DFT results

Sr4H4I3Br in P4mm by DD-r²SCANH with spin-orbit coupling → energy by which the lowest direct gap exceeds the band gap with the DD-r2SCANH functional 0.00 eV
Li2TaSbO6 in P-1 by DD-r²SCANH with spin-orbit coupling → calculated band gap E_g 6.43 eV
Sb5Te4 in C2/m, non-spin-polarized by r2SCAN meta-GGA → E_form -0.08 eV per atom
RbAu(IO3)4 in C2 by DD-r²SCANH with spin-orbit coupling → calculated band gap E_g 4.72 eV [observed: band gap 2.5 eV]
Ti3AuO in Pm-3m by r2SCAN meta-GGA → largest site-resolved magnetic moment 0.40 Bohr magnetons, volume magnetization μ_0M 0.32 T, absolute value of the spin polarization at E_F 56 %, energy by which FM order is favored over the best competing order 16 meV per magnetic atom
CsSm2CuSe4 in Cmcm by r2SCAN meta-GGA → E_form -1.76 eV per atom
SrPt3Tl2 in P6/mmm by r2SCAN meta-GGA → E_form -0.42 eV per atom
K2MgRuH6 in Fm-3m by HSE06 hybrid DFT → calculated smallest valence-to-conduction band separation at the same k-point 2.15 eV